Q: What does r2SCAN meta-GGA give for the (0 0 1) surface plane of B20 MnSi (4.5-Å-thick slab)?
A: The DOS within ~0.2 eV of E_F is 0.440 states/eV per atom, the spin polarization near E_F is -16.74 % and the highest spin magnetic moment among all atomic sites is 3.204 μ_B.

Task: estimate the HSE06 hybrid DFT result for a neutral Sr_Sn center in Sr2Zn6Sn3 in P31m (supercell size: 33 atoms, reference: pure elements) (remark: doubtful: it includes the strain energy of another functional's geometry).
Answer: formation energy 1.67 eV

Q: What does MACE-MPA-0 (machine-learned potential) give for ZrW2Cr3N6 in P312?
A: The average volume per atom is 9.7 A^3/atom.

Task: estimate the rVV10 result for a P_S center (site 4 of 4) in TaW3S8 in Imm2 (site fraction 1/16).
Answer: DOS within ~0.4 eV of E_F 0.293 states/eV per atom

Q: What does HSE12s give for a neutral Mo_Ge center (next to 2 Ge and 8 Nb) in Nb4MoGe3 in C2/c (32 atoms/cell)?
A: The DOS within ~0.4 eV of E_F is 0.461 states/eV per atom.

Task: estimate the HISS result for the (0 1 0) surface plane of TaMoSi in Ima2 (12.0-Å-thick slab) (remark: doubtful: it includes the strain energy of another functional's geometry).
Answer: E_surf 3.44 J/m2

Task: estimate the HSE06 hybrid DFT result for a Cr_Nb center (next to 6 S) in Nb2Pt3S6Se4 in P3m1 (site fraction 1/6).
Answer: DOS within ~0.4 eV of E_F 0.166 states/eV per atom, spin polarization near E_F -27.91 % and highest spin magnetic moment among all atomic sites 2.874 μ_B

Task: estimate the r²SCAN+rVV10+SOC result for a Ca_Mg center in ordered Mg0.5Zn0.5Ag in Fm-3m (site fraction 1/8).
Answer: DOS within ~0.4 eV of E_F 0.265 states/eV per atom

Task: estimate the r2SCAN meta-GGA result for the (1 1 0) surface plane of ordered CoGa0.2Al0.8 in P4/mmm (8.0-Å-thick slab).
Answer: mean NN distance 2.409 Å, slab thickness between the outermost nuclei 6.465 Å and shortest nearest-neighbor distance 2.361 Å

Q: What does HSE12 give for a sheet of In2Po5 in C2/m (2 layers)?
A: The calculated direct band gap is 1.566 eV.

Q: What does r2SCAN meta-GGA give for a neutral Al_P center (next to 1 Al and 3 In) in InAlPAs in R3m (32 atoms/cell) (remark: doubtful)?
A: The calculated largest energy gap near the Fermi level is 0.363 eV.

Task: estimate the r2SCAN meta-GGA result for the (11-20) surface plane of Ca3SeC3 in P-6m2 (10.1-Å-thick slab).
Answer: VBM depth below vacuum 3.29 eV

Task: estimate the DFT-LDA result for the (0 0 1) surface plane of SrAg2GeS4 in I222 (11.4-Å-thick slab).
Answer: calculated band-gap energy 0.92 eV
In the lab, bulk SrAg2GeS4 (tetragonal Ag2BaGeS4 type, I-42m) shows a band gap of 1.73 eV (powder, diffuse reflectance).

Task: estimate the DFT (PBEsol) result for Ruddlesden–Popper Sr3Ti2O7.
Answer: cell length a 3.890 Å and c-axis length 20.25 Å
Measurements on it find a = 3.902, c = 20.371 Å (powder, X-ray diffraction).

Task: estimate the PET-OMat-S (machine-learned potential) result for Sc3NiZn2 in Cmmm.
Answer: Voigt–Reuss–Hill shear modulus 40.72 GPa, Young's modulus E in the Hill approximation 104.5 GPa, Poisson's ratio from the Hill-averaged bulk and shear moduli 0.283, polycrystalline longitudinal elastic wave velocity v_l 5.159 km s⁻¹, transverse sound velocity v_t of the polycrystalline aggregate 2.836 km s⁻¹ and Debye temperature from elastic constants 360.9 K

Task: estimate the DFT (PBEsol) result for a neutral Va_Bi center in Ca2GaBi4 in I4/mmm (supercell size: 28 atoms, reference: pure elements) (remark: doubtful).
Answer: formation energy 0.81 eV

Task: estimate the DFT (PBEsol) result for a (11-20)-oriented film of TiZnGa (around 8 angstroms thick, outermost gallium swapped out for indium).
Answer: DOS within ~0.2 eV of E_F 0.684 states/eV per atom

Q: What does TM give for a neutral vanadium-on-scandium antisite defect in ScVF6 in Fm-3m (32 atoms/cell)?
A: The spin polarization near E_F is 100 %, the total magnetization of the cell is 10 μ_B and the highest spin magnetic moment among all atomic sites is 2.029 μ_B.

Q: What does r²SCAN+D3(BJ)-ATM give for a Br_O center (2-fold site) in Ba5V5O14 in P-3m1 (site fraction 1/14)?
A: The ΔE_sub is 2.96 eV.

Q: What does DFT (PBEsol) give for MgCd2ZnSe4 in P3m1?
A: The calculated largest energy gap near the Fermi level is 0.885 eV and the calculated E_LUMO − E_HOMO is 0.885 eV.

Task: estimate the optB88-vdW result for a Bi_Se center (site 7 of 7) in TaSn3SSe7 in Pm (14.3% Bi doping) (remark: doubtful: the average over energy may be far from the value at the Fermi level itself, and can even change the other way).
Answer: DOS within ~0.4 eV of E_F 0.271 states/eV per atom

Task: estimate the DFT (PBEsol) result for the (1 0 0) surface plane of Ba2CaS3 in Immm (4.3-Å-thick slab).
Answer: electron affinity χ 1.70 eV

Task: estimate the vdW-DF3-opt1 result for the (1 1 0) surface plane of ordered Ta0.5Nb0.5W in P4/mmm (9.1-Å-thick slab).
Answer: WF 4.85 eV

Q: What does r2SCAN meta-GGA give for a Se_S center in Cu2ZnSiS2Te2 in Fmm2 (site fraction 1/8)?
A: The ΔE_sub is 0.25 eV.